Computed values

GGA-PBE gives VBiTe4 [Cmmm] (at 0.5 GPa) a cell length a of 9.605 Å, a lattice parameter b of 9.784 Å, a unit-cell parameter c of 4.304 Å, a ρ_calc of 6.325 g/cm3, an avg. NN distance r_NN of 2.757 Å and a mean distance between the bismuth site and the 6 closest atoms of 3.109 Å.
GGA-PBE gives Li5TaO5 [C2/m] (-1.6% uniaxial strain along [100]) a cell length a of 9.663 Å, a lattice parameter b of 4.040 Å, a unit-cell parameter c of 5.845 Å, a ρ_calc of 4.534 g/cm3, an avg. NN distance r_NN of 1.966 Å and a shortest center-to-vertex distance in the Ta coordination polyhedron of 1.990 Å.
GGA-PBEsol gives ZrHfSe4 [R-3m] (-3% (0001) biaxial strain) a cell length a of 4.799 Å, a unit-cell parameter c of 18.71 Å, a ρ_calc of 7.816 g/cm3, an avg. NN distance r_NN of 2.681 Å, a shortest center-to-vertex distance in the Hf coordination polyhedron of 2.651 Å and a distance from hafnium to the furthest atom in its first coordination sphere of 2.801 Å.
GGA-PBE predicts that Sn2PbCaO6 [Amm2] has a cell length a of 4.150 Å, a lattice parameter b of 8.109 Å, a unit-cell parameter c of 8.129 Å, a ρ_calc of 7.050 g/cm3, an avg. NN distance r_NN of 2.158 Å and a shortest center-to-vertex distance in the Pb coordination polyhedron of 2.494 Å.
GGA-PBEsol gives Sn3Cu2AuNi6 [P-3m1] (-1% (0001) biaxial strain) a cell length a of 4.169 Å, a unit-cell parameter c of 10.48 Å, a ρ_calc of 10.87 g/cm3, an avg. NN distance r_NN of 2.543 Å, a shortest center-to-vertex distance in the Sn coordination polyhedron of 2.535 Å and a distance from tin to the furthest atom in its first coordination sphere of 3.013 Å.
GGA-PBEsol gives MgB2TiO6 [R-3] a cell length a of 4.657 Å, a unit-cell parameter c of 14.52 Å, a ρ_calc of 3.469 g/cm3 and an avg. NN distance r_NN of 1.515 Å.
GGA-PBE predicts that AlCsSeTe [Fmmm] has a cell length a of 6.994 Å, a lattice parameter b of 12.42 Å, a unit-cell parameter c of 13.16 Å, a ρ_calc of 4.257 g/cm3 and an avg. NN distance r_NN of 2.772 Å.
PBE+U predicts that CrZnNa2F7 [Imma] has a cell length a of 7.323 Å, a lattice parameter b of 10.52 Å and a unit-cell parameter c of 7.591 Å.
PBE+U gives VLi2OF4 [Cmcm] a cell length a of 3.625 Å, a lattice parameter b of 10.34 Å and a unit-cell parameter c of 10.20 Å.
GGA-PBE predicts that Mo5HfCN5 [P3m1] (-0.75% (0001) biaxial strain) has a cell length a of 2.881 Å, a unit-cell parameter c of 17.25 Å, a ρ_calc of 9.914 g/cm3, an avg. NN distance r_NN of 2.184 Å, a shortest center-to-vertex distance in the Mo coordination polyhedron of 2.169 Å and a distance from molybdenum to the furthest atom in its first coordination sphere of 2.216 Å.
rVV10 gives CrMoSe6 [Pm] (at 3 GPa) a cell length a of 5.654 Å, a lattice parameter b of 6.898 Å, a unit-cell parameter c of 5.964 Å, a ρ_calc of 5.072 g/cm3, an avg. NN distance r_NN of 2.246 Å and a shortest center-to-vertex distance in the Cr coordination polyhedron of 2.149 Å.
GGA-PBEsol predicts that Ti2PbBaO6 [I4mm] has a cell length a of 5.555 Å, a unit-cell parameter c of 8.225 Å, a ρ_calc of 7.016 g/cm3, an avg. NN distance r_NN of 2.042 Å, a shortest center-to-vertex distance in the Ba coordination polyhedron of 2.752 Å and a distance from barium to the furthest atom in its first coordination sphere of 2.943 Å.
GGA-PBEsol gives NiCoFe3 [Fmm2] (-2.4% (100) biaxial strain) a cell length a of 2.961 Å, a lattice parameter b of 3.834 Å, a unit-cell parameter c of 19.08 Å, a ρ_calc of 8.745 g/cm3, an avg. NN distance r_NN of 2.404 Å and a shortest center-to-vertex distance in the Co coordination polyhedron of 2.415 Å.
GGA-PBEsol gives Fe6LiGe4 [R-3m] (-1.5% (0001) biaxial strain) a cell length a of 4.886 Å, a unit-cell parameter c of 19.33 Å, a ρ_calc of 7.884 g/cm3, an avg. NN distance r_NN of 2.417 Å, a shortest center-to-vertex distance in the Li coordination polyhedron of 2.458 Å and a distance from lithium to the furthest atom in its first coordination sphere of 2.458 Å. As measured, unstrained Fe6LiGe4 (monoclinic, C2/m) has a density of 7.1 g/cm³ (directly measured, not X-ray density). As measured, unstrained Fe6LiGe4 (R-3m) has a = 5.045, c = 19.66 Å (diffraction).
GGA-PBEsol gives AlCrB3 [Cm] (-2% (001) biaxial strain) a cell length a of 7.165 Å, a lattice parameter b of 2.881 Å, a unit-cell parameter c of 4.743 Å, a ρ_calc of 4.275 g/cm3, an avg. NN distance r_NN of 1.917 Å and a shortest center-to-vertex distance in the Al coordination polyhedron of 2.191 Å.
rev-vdW-DF2 gives PbSb2S2Te2 [R3m] a cell length a of 4.218 Å, a unit-cell parameter c of 38.21 Å, a ρ_calc of 6.515 g/cm3 and an avg. NN distance r_NN of 2.915 Å.
r2SCAN+D3(BJ) predicts that CdI2-type MgI2 [P-3m1] (+0.8% biaxial strain in the (0001) plane) has a cell length a of 4.187 Å, a unit-cell parameter c of 6.871 Å, a ρ_calc of 4.427 g/cm3, an avg. NN distance r_NN of 2.930 Å, a shortest center-to-vertex distance in the Mg coordination polyhedron of 2.930 Å and a distance from magnesium to the furthest atom in its first coordination sphere of 2.930 Å. In experiments on unstrained MgI2 (CdI2 type, P-3m1), a = 4.14, c = 6.9 Å. In experiments on unstrained MgI2 (P-3m1), the density is 4.43 g/cm³ (298 K).
GGA-PBEsol predicts that TaNb4C5 [C2/m] (-1.5% uniaxial strain along [010]) has a cell length a of 10.49 Å, a lattice parameter b of 3.096 Å, a unit-cell parameter c of 7.741 Å, a ρ_calc of 9.319 g/cm3, an avg. NN distance r_NN of 2.209 Å and a shortest center-to-vertex distance in the C coordination polyhedron of 2.203 Å.
GGA-PBEsol gives Li6S2HI [C2] (-3% (001) biaxial strain) a cell length a of 6.464 Å, a lattice parameter b of 5.853 Å, a unit-cell parameter c of 9.329 Å, a ρ_calc of 2.210 g/cm3, an avg. NN distance r_NN of 2.178 Å and a shortest center-to-vertex distance in the H coordination polyhedron of 1.821 Å.
GGA-PBEsol predicts that AlScTe2H2 [Pmm2] (at 16 GPa) has a cell length a of 3.363 Å, a lattice parameter b of 3.796 Å, a unit-cell parameter c of 6.453 Å, a ρ_calc of 6.636 g/cm3, an avg. NN distance r_NN of 2.196 Å and a shortest center-to-vertex distance in the H coordination polyhedron of 1.898 Å.
GGA-PBE gives alpha-bismuth a cell length a of 4.583 Å, a unit-cell parameter c of 12.16 Å, a ρ_calc of 9.411 g/cm3, an avg. NN distance r_NN of 3.107 Å and a shortest interatomic distance involving Bi of 3.107 Å. In experiments on it, a = 4.546, c = 11.862 Å (hexagonal axes, 298 K, asymmetric X-ray film method) and the density is 9.8 g/cm³ (A7, 293 K).
r2SCAN meta-GGA predicts that LaYAl2O6 [P4/mmm] (at 4.5 GPa) has a cell length a of 3.709 Å, a unit-cell parameter c of 7.417 Å, a ρ_calc of 6.148 g/cm3, an avg. NN distance r_NN of 1.997 Å, a shortest center-to-vertex distance in the Y coordination polyhedron of 2.584 Å and a distance from yttrium to the furthest atom in its first coordination sphere of 2.623 Å.
GGA-PBEsol predicts that RuCo3Ni2 [Pmmm] has a cell length a of 2.479 Å, a lattice parameter b of 3.554 Å, a unit-cell parameter c of 7.461 Å, a ρ_calc of 9.985 g/cm3 and an avg. NN distance r_NN of 2.418 Å.
r2SCAN meta-GGA predicts that Zr2SrPbO6 [Cmmm] has a cell length a of 8.157 Å, a lattice parameter b of 8.232 Å, a unit-cell parameter c of 4.198 Å, a ρ_calc of 6.755 g/cm3, an avg. NN distance r_NN of 2.205 Å and a shortest interatomic distance involving Pb of 2.652 Å.